CsFeBP2O8(OH) (P21/c): theory against experiment

Volume
- calculated, r²SCAN+U: 13 Å³/atom
- lab: 12.82 Å³/atom (293 K, diffraction)